Computed values

PBE0 run on MgZn2O3 (Cm), Cu substituting for Mg (site 1 of 2), 1 in 6 (remark: doubtful) finished: calculated largest eigenvalue gap in the neighborhood of the Fermi level = 3.696 eV [measured: MgZn2O3 (alloy, P63mc): band gap 3.99 eV (film, optical transmission)]